First-principles data

According to GGA-PBE, LuNiSn (Pnma) has a lattice constant a of 6.964 Å, a lattice constant b of 4.403 Å and a lattice constant c of 7.627 Å. Experiment gives it c = 7.601 Å (polycrystal, Debye-Scherrer X-ray diffraction, on the paper's own axes).
According to MACE-MPA-0 (machine-learned potential), orthorhombic KScTi2O6 (Amm2, orthorhombic) (under 10 GPa) has a volume of 11.4 Å³ per atom.